DFT results

CsRb(N3)2 [R-3m] / DFT-HSE06 / calculated band gap 5.03 eV
B₂NiW₂ [Immm] / DFT-r2SCAN / width of the hyperbolic range of photon energy 0.00 eV / chroma C* 5 / lightness L* 78 / redness a* -2 / yellowness b* 4 / least plasma energy over polarisations 3.42 eV
BrF₆NO₂ [Cm] / PBE+D3 / volume 16.0 Å³/atom
MnS₂ [Pnnm] / DFT-HSE06 / calculated least direct gap 1.14 eV
alpha-NaS₂Sb, gap: HSE06, wavelength: 589, thickness: 500 / r2SCAN+rVV10 / calculated Kane energy of the transition across the least direct gap 0.00 eV
S₃ScY [Pnma] / DFT-HSE06 / calculated least direct gap 2.95 eV
Zr4CoP [P4/mcc] / r2SCAN+rVV10 / energy of formation -0.63 eV/atom
Be₂CuRu [P4/mmm] / DFT-r2SCAN / volume 10.3 Å³/atom
Li2CaGe [Fm-3m] / DFT-r2SCAN / calculated least direct gap 0.21 eV
Cl₂NbSe₂ [P1̄] / vdW-DF-cx / calculated least direct gap 0.87 eV
CaNa₂O₄Si [P2₁3] / HSE06, on the structure from r2SCAN, of the electrons alone, at long wavelengths / refractive index in HSE06 1.607 / birefringence in HSE06 0.000; vs lab value: refractive index = 1.6 (single crystal, at 589 nm, 298 K)
BiCaNa [Pnma] / HSE06+D3 / energy of formation -0.85 eV/atom
CaS₂Sn [I4₁/amd] / r2SCAN+rVV10 / volume 23.7 Å³/atom
InK₂Sb₂ [Pnma] / r2SCAN+rVV10 / volume 37.5 Å³/atom
Nb₄Re₃Sn [Im3̄m] / DFT-r2SCAN / net moment 0.00 μB/atom
Ga₃P₂Sb [Cc] / DFT-HSE06 / net moment 0.00 μB/atom
TaNbS [P4/nmm] / DFT-r2SCAN / net moment 0.00 μB/atom
AgCl₂Li [P4/mmm] / DFT-HSE06 / calculated least direct gap 5.23 eV
MgNaP [P4/nmm] / DFT-r2SCAN / density 2.04 g/cm³ / energy above competing phases -100 meV/atom / cohesive energy 2.82 eV/atom
beta-AgMgSb [P4/nmm] / DFT-r2SCAN / volume 22.2 Å³/atom; vs lab value: AgMgSb (I-4c2): volume = 22.27 Å³/atom (diffraction)
PbSnCl2 [R-3m] / DFT-HSE06 / calculated band gap 0.00 eV
F₃KPb [R3c] / DFT-r2SCAN / highest vibration at Γ, without the longitudinal shift 382 cm⁻¹ / strongest Raman line between 120 and 400 cm⁻¹ 142 cm⁻¹ / scattering efficiency of the strongest Raman line between 120 and 400 cm⁻¹ 47.5 10⁻⁹ per cm and steradian / scattering efficiency of all the Raman lines between 120 and 400 cm⁻¹, longitudinal ones aside 187.3 10⁻⁹ per cm and steradian / share of the strongest Raman line between 120 and 400 cm⁻¹ in the spectrum's area 22 %
C₄CaN₄Se₄Zn [P1], wavelength: 1064 / at 1064 nm, r2SCAN carried to HSE06's gap by Miller's rule / largest phase-matched effective d at 1064 nm 1.44 pm/V / phase-matched d²/n³ at 1064 nm 0.47 pm²/V² / powder's d at 1064 nm 1.20 pm/V / largest d for like polarisations at 1064 nm 2.31 pm/V
Rb8Hf4AsF21 [P3m1] / DFT-r2SCAN / energy of formation -3.45 eV/atom
TlSe3Cl [P2] / r2SCAN+rVV10 / net moment 0.00 μB/atom
Cl₆K₂Ni [Fm3̄m], start: r²SCAN / derived from G0W0 from r2SCAN / calculated mismatch between the G0W0 gap and 2.3 eV 0.04 eV
PbPd [P6₃/mmc] / DFT-PBEsol / volume 21.5 Å³/atom
Cl₃InSn [R3̄] / r2SCAN+rVV10 / volume 30.3 Å³/atom
Mg₃Se₈ [R3̄] / DFT-r2SCAN / volume 23.8 Å³/atom
HfMo₆Na₈O₂₄ [P2₁/c] / DFT-HSE06 / calculated band gap 5.56 eV
Cl₃Cs₄F₉Pb₄ [P4mm] / DFT-PBEsol / volume 26.0 Å³/atom
BaGaOSb [Pmn2₁] / DFT-r2SCAN / mean electron mass 0.30 m_e